Compound; Symmetry; System; Method; Cell volume per atom [Å^3/atom]; experiment
cubic Sr3SnTe4; Pm-3m; -; r²SCAN; 36.6; -
zinc-blende CdTe; F-43m; at 6 gigapascals; MACE-MPA-0 (machine-learned potential); 32.4; CdTe (F-43m) at ambient pressure: volume = 34.01 Å³/atom (diffraction)